Simulation summary

CaCd2As2 (P-3m1)
functional: r2SCAN meta-GGA
largest phonon frequency in the Brillouin zone: 221 cm^-1
highest long-wavelength LO phonon frequency ωLO: 218 cm^-1
mean vibrational frequency: 126 cm^-1
Debye temperature θD from the average phonon frequency: 241 K
width of the widest forbidden frequency range between phonon bands: 21 cm^-1
ZPE: 23.4 meV per atom

CsEuBr3 (No. 62)
functional: r2SCAN+rVV10
largest phonon frequency in the Brillouin zone: 176 cm^-1
highest long-wavelength LO phonon frequency ωLO: 176 cm^-1
mean vibrational frequency: 76 cm^-1
Debye temperature θD from the average phonon frequency: 145 K
width of the widest forbidden frequency range between phonon bands: 17 cm^-1
ZPE: 14.1 meV per atom

Zn4Se3S (R3m)
functional: r2SCAN meta-GGA
largest phonon frequency in the Brillouin zone: 329 cm^-1
highest long-wavelength LO phonon frequency ωLO: 329 cm^-1
mean vibrational frequency: 168 cm^-1
Debye temperature θD from the average phonon frequency: 322 K
width of the widest forbidden frequency range between phonon bands: 0 cm^-1
ZPE: 31.2 meV per atom

Ta3Ge (No. 86)
functional: r2SCAN meta-GGA
largest phonon frequency in the Brillouin zone: 284 cm^-1
mean vibrational frequency: 157 cm^-1
Debye temperature θD from the average phonon frequency: 302 K
width of the widest forbidden frequency range between phonon bands: 41 cm^-1
ZPE: 29.2 meV per atom
constant-volume specific heat (Cv, 298 K): 0.153 J g⁻¹ K⁻¹

CaAl12O19 (No. 186)
functional: r2SCAN meta-GGA
largest phonon frequency in the Brillouin zone: 923 cm^-1
highest long-wavelength LO phonon frequency ωLO: 923 cm^-1
mean vibrational frequency: 484 cm^-1
Debye temperature θD from the average phonon frequency: 928 K
width of the widest forbidden frequency range between phonon bands: 17 cm^-1
ZPE: 90.0 meV per atom

TlBiP2S6 (No. 4)
functional: r2SCAN meta-GGA
largest phonon frequency in the Brillouin zone: 658 cm^-1
highest long-wavelength LO phonon frequency ωLO: 658 cm^-1
mean vibrational frequency: 228 cm^-1
Debye temperature θD from the average phonon frequency: 438 K
width of the widest forbidden frequency range between phonon bands: 76 cm^-1
ZPE: 42.5 meV per atom

Sr2FeH6 (Fm-3m)
functional: r2SCAN meta-GGA
largest phonon frequency in the Brillouin zone: 1668 cm^-1
mean vibrational frequency: 770 cm^-1
Debye temperature θD from the average phonon frequency: 1477 K
width of the widest forbidden frequency range between phonon bands: 496 cm^-1
ZPE: 143.2 meV per atom
constant-volume specific heat (Cv, 298 K): 0.439 J g⁻¹ K⁻¹

Er2ZnS4 (Pnma)
functional: r2SCAN meta-GGA
largest phonon frequency in the Brillouin zone: 373 cm^-1
mean vibrational frequency: 188 cm^-1
Debye temperature θD from the average phonon frequency: 361 K
width of the widest forbidden frequency range between phonon bands: 14 cm^-1
ZPE: 35.0 meV per atom
constant-volume specific heat (Cv, 298 K): 0.304 J g⁻¹ K⁻¹

MgV(CO3)2 (R-3)
functional: r2SCAN+U
largest phonon frequency in the Brillouin zone: 1573 cm^-1
highest long-wavelength LO phonon frequency ωLO: 1573 cm^-1
mean vibrational frequency: 592 cm^-1
Debye temperature θD from the average phonon frequency: 1135 K
width of the widest forbidden frequency range between phonon bands: 327 cm^-1
ZPE: 110.1 meV per atom

SrSc(BO3)2 (No. 148)
functional: r2SCAN meta-GGA
remark: may be too low, without LO-TO splitting
largest phonon frequency in the Brillouin zone: 1242 cm^-1

AgTiF6 (No. 2)
functional: r2SCAN meta-GGA
largest phonon frequency in the Brillouin zone: 729 cm^-1
highest long-wavelength LO phonon frequency ωLO: 729 cm^-1
mean vibrational frequency: 274 cm^-1
Debye temperature θD from the average phonon frequency: 525 K
width of the widest forbidden frequency range between phonon bands: 0 cm^-1
ZPE: 50.9 meV per atom

Sr2ZnAs2 (No. 72)
functional: r2SCAN+rVV10
largest phonon frequency in the Brillouin zone: 224 cm^-1
highest long-wavelength LO phonon frequency ωLO: 219 cm^-1
mean vibrational frequency: 127 cm^-1
Debye temperature θD from the average phonon frequency: 244 K
width of the widest forbidden frequency range between phonon bands: 0 cm^-1
ZPE: 23.7 meV per atom

Ba2PtSe (No. 166)
functional: r2SCAN+rVV10
largest phonon frequency in the Brillouin zone: 169 cm^-1
highest long-wavelength LO phonon frequency ωLO: 166 cm^-1
mean vibrational frequency: 83 cm^-1
Debye temperature θD from the average phonon frequency: 160 K
width of the widest forbidden frequency range between phonon bands: 0 cm^-1
ZPE: 15.5 meV per atom

Cu3SbSe4 (No. 215)
functional: r2SCAN meta-GGA
largest phonon frequency in the Brillouin zone: 212 cm^-1
mean vibrational frequency: 134 cm^-1
Debye temperature θD from the average phonon frequency: 257 K
width of the widest forbidden frequency range between phonon bands: 0 cm^-1
ZPE: 25.0 meV per atom
constant-volume specific heat (Cv, 298 K): 0.305 J g⁻¹ K⁻¹
measured: Cu3SbSe4 (I-42m): Debye temperature 238 K (polycrystal, 96.6% dense, from elastic constants, from sound velocities measured at room temperature)

MnPt3O6 (No. 65)
functional: r2SCAN+U
largest phonon frequency in the Brillouin zone: 752 cm^-1
mean vibrational frequency: 385 cm^-1
Debye temperature θD from the average phonon frequency: 739 K
width of the widest forbidden frequency range between phonon bands: 19 cm^-1
ZPE: 71.7 meV per atom
constant-volume specific heat (Cv, 298 K): 0.249 J g⁻¹ K⁻¹

Magnéli phase V3O5 (No. 13)
functional: r2SCAN+U
largest phonon frequency in the Brillouin zone: 750 cm^-1
mean vibrational frequency: 390 cm^-1
Debye temperature θD from the average phonon frequency: 749 K
width of the widest forbidden frequency range between phonon bands: 27 cm^-1
ZPE: 72.6 meV per atom
constant-volume specific heat (Cv, 298 K): 0.634 J g⁻¹ K⁻¹

LaTeO4F (No. 12)
functional: r2SCAN meta-GGA
largest phonon frequency in the Brillouin zone: 903 cm^-1
highest long-wavelength LO phonon frequency ωLO: 903 cm^-1
mean vibrational frequency: 312 cm^-1
Debye temperature θD from the average phonon frequency: 599 K
width of the widest forbidden frequency range between phonon bands: 303 cm^-1
ZPE: 58.1 meV per atom

FeCl2·2H2O (No. 12)
functional: r2SCAN+U+rVV10
remark: has imaginary modes
largest phonon frequency in the Brillouin zone: 3644 cm^-1
highest long-wavelength LO phonon frequency ωLO: 3644 cm^-1

DyAl3 (No. 166)
functional: r2SCAN meta-GGA
largest phonon frequency in the Brillouin zone: 321 cm^-1
mean vibrational frequency: 211 cm^-1
Debye temperature θD from the average phonon frequency: 405 K
width of the widest forbidden frequency range between phonon bands: 21 cm^-1
ZPE: 39.2 meV per atom
constant-volume specific heat (Cv, 298 K): 0.373 J g⁻¹ K⁻¹

Ba4CoNbO8 (No. 65)
functional: r2SCAN+U
largest phonon frequency in the Brillouin zone: 738 cm^-1
mean vibrational frequency: 268 cm^-1
Debye temperature θD from the average phonon frequency: 514 K
width of the widest forbidden frequency range between phonon bands: 54 cm^-1
ZPE: 49.8 meV per atom
constant-volume specific heat (Cv, 298 K): 0.357 J g⁻¹ K⁻¹

AgCo5S8 (No. 216)
functional: r2SCAN meta-GGA
largest phonon frequency in the Brillouin zone: 432 cm^-1
mean vibrational frequency: 257 cm^-1
Debye temperature θD from the average phonon frequency: 493 K
width of the widest forbidden frequency range between phonon bands: 28 cm^-1
ZPE: 47.8 meV per atom
constant-volume specific heat (Cv, 298 K): 0.461 J g⁻¹ K⁻¹

pyrite-type MgSe2
functional: r2SCAN meta-GGA
largest phonon frequency in the Brillouin zone: 296 cm^-1
highest long-wavelength LO phonon frequency ωLO: 296 cm^-1
mean vibrational frequency: 170 cm^-1
Debye temperature θD from the average phonon frequency: 327 K
width of the widest forbidden frequency range between phonon bands: 61 cm^-1
ZPE: 31.7 meV per atom

Tl3PO4 (No. 173)
functional: r2SCAN meta-GGA
largest phonon frequency in the Brillouin zone: 1027 cm^-1
highest long-wavelength LO phonon frequency ωLO: 1027 cm^-1
mean vibrational frequency: 321 cm^-1
Debye temperature θD from the average phonon frequency: 616 K
width of the widest forbidden frequency range between phonon bands: 325 cm^-1
ZPE: 59.7 meV per atom

Sr2CoTaO6 (No. 225)
functional: r2SCAN+U
largest phonon frequency in the Brillouin zone: 866 cm^-1
mean vibrational frequency: 344 cm^-1
Debye temperature θD from the average phonon frequency: 660 K
width of the widest forbidden frequency range between phonon bands: 102 cm^-1
ZPE: 64.0 meV per atom
constant-volume specific heat (Cv, 298 K): 0.379 J g⁻¹ K⁻¹

CaBi2O5 (No. 63)
functional: r2SCAN meta-GGA
remark: has imaginary modes; may be too low, without LO-TO splitting
largest phonon frequency in the Brillouin zone: 573 cm^-1

BiMnSbO6 (P-31c)
functional: r2SCAN+U
largest phonon frequency in the Brillouin zone: 696 cm^-1
mean vibrational frequency: 371 cm^-1
Debye temperature θD from the average phonon frequency: 711 K
width of the widest forbidden frequency range between phonon bands: 59 cm^-1
ZPE: 68.9 meV per atom
constant-volume specific heat (Cv, 298 K): 0.348 J g⁻¹ K⁻¹

ordered CuIn0.5Ga0.5Te2 (No. 82)
functional: r2SCAN+rVV10
largest phonon frequency in the Brillouin zone: 208 cm^-1
highest long-wavelength LO phonon frequency ωLO: 207 cm^-1
mean vibrational frequency: 125 cm^-1
Debye temperature θD from the average phonon frequency: 240 K
width of the widest forbidden frequency range between phonon bands: 0 cm^-1
ZPE: 23.3 meV per atom

Ba2CuO2Se (No. 123)
functional: r2SCAN meta-GGA
remark: may be too low, without LO-TO splitting
largest phonon frequency in the Brillouin zone: 439 cm^-1

Cu3NbSeS3 (No. 160)
functional: r2SCAN meta-GGA
largest phonon frequency in the Brillouin zone: 437 cm^-1
highest long-wavelength LO phonon frequency ωLO: 437 cm^-1
mean vibrational frequency: 199 cm^-1
Debye temperature θD from the average phonon frequency: 382 K
width of the widest forbidden frequency range between phonon bands: 101 cm^-1
ZPE: 37.0 meV per atom

ZnAl2TeSe3 (No. 1)
functional: r2SCAN+rVV10
largest phonon frequency in the Brillouin zone: 388 cm^-1
highest long-wavelength LO phonon frequency ωLO: 387 cm^-1
mean vibrational frequency: 187 cm^-1
Debye temperature θD from the average phonon frequency: 360 K
width of the widest forbidden frequency range between phonon bands: 89 cm^-1
ZPE: 34.9 meV per atom

Y6Al2O (No. 225)
functional: r2SCAN meta-GGA
largest phonon frequency in the Brillouin zone: 357 cm^-1
mean vibrational frequency: 155 cm^-1
Debye temperature θD from the average phonon frequency: 298 K
width of the widest forbidden frequency range between phonon bands: 114 cm^-1
ZPE: 28.9 meV per atom
constant-volume specific heat (Cv, 298 K): 0.352 J g⁻¹ K⁻¹

Rb4MnBr6 (R-3c)
functional: r2SCAN+U+rVV10
largest phonon frequency in the Brillouin zone: 173 cm^-1
highest long-wavelength LO phonon frequency ωLO: 173 cm^-1
mean vibrational frequency: 87 cm^-1
Debye temperature θD from the average phonon frequency: 166 K
width of the widest forbidden frequency range between phonon bands: 6 cm^-1
ZPE: 16.1 meV per atom